Computed values

## LuAuTe2 (R-3m)
PET-OMat-S (machine-learned potential) results
volume: 36.5 Å³/atom

## Cd2Mg3ZnS6 (P1)
GGA-PBEsol results
mean electron mass: 0.20 m_e

## YAl3O6 (R3), uniaxial [0001] strain of +2.25%
GGA-PBEsol results
lowest optical phonon at the zone centre (negative if imaginary): 165.8 cm⁻¹
mean electronic relative permittivity: 3.753
long-wavelength refractive index (mean over directions): 1.937
birefringence (extraordinary less ordinary index): -0.029

## Mg3Sc4Al (P4/mmm)
mBEEF results
energy of formation: -0.17 eV/atom

## CaCdAg4 (F-43m)
rSCAN results
density of states within about 0.2 eV of the Fermi level: 0.467 states/eV per atom

## CaPN (P21/m)
r²SCAN results
volume: 16.6 Å³/atom

## KScS2 (P-3m1)
GGA-PBEsol results
elastic Debye temperature: 394.1 K

## Ca2VO3 (C2/m)
r²SCAN results
bulk modulus: 139 GPa

## B2 RhY (Pm-3m)
LDA results
remark: doubtful
density of states within about 0.2 eV of the Fermi level: 0.351 states/eV per atom
mean Fermi velocity: 3.752 10⁵ m/s

## CaNi2As2 (P-3m1)
GGA-PBEsol results
density of states within about 0.2 eV of the Fermi level: 0.588 states/eV per atom
Drude plasma energy (mean over directions): 4.763 eV
Drude plasma energy (in the basal plane): 5.236 eV
Drude plasma energy (along c): 3.636 eV
resistivity times mean free path, ρλ (mean over directions): 11.72 10⁻¹⁶ Ω m²
resistivity times mean free path, ρλ (in the basal plane): 9.708 10⁻¹⁶ Ω m²
lab value: CaNi2As2 (I4/mmm): plasma energy 4.34 eV (single crystal, in the basal plane, 300 K, ab-plane reflectance)

## chalcopyrite copper indium diselenide (I-42d), +2.4% biaxial strain in (110), no Poisson relaxation
PET-OMat-S (machine-learned potential) results
remark: without LO-TO splitting
top optical phonon: 183 cm-1
lab value: unstrained CuInSe2 (I-42d): highest zone-centre phonon 212 cm⁻¹ (unpolarised far-infrared reflectivity)

## Y2PdAg (P4/mmm)
OFR2 results
remark: doubtful
density of states within about 0.2 eV of the Fermi level: 0.674 states/eV per atom

## ordered Al0.75In0.25Se (Pm-3m), uniaxial [110] strain of +0.8%
PET-MAD-S 1.6 (machine-learned potential) results
energy relative to the unstrained cell: 0.212 meV/atom
uniaxial stress, positive in tension: 0.464 GPa

## NaRuF6 (P312)
SevenNet-0 (machine-learned potential) results
shear modulus (Hill average): 6.92 GPa
Young's modulus (Hill average): 17.72 GPa
elastic constant C11: 19.24 GPa
elastic constant C12: 8.03 GPa
elastic constant C13: 10.36 GPa
elastic constant C33: 28.37 GPa

## LaMo2Sn2C (P4/mmm)
r²SCAN results
density of states within about 0.2 eV of the Fermi level: 0.578 states/eV per atom

## MgFe2SiP (I4mm)
GGA-PBEsol results
volume: 13.1 Å³/atom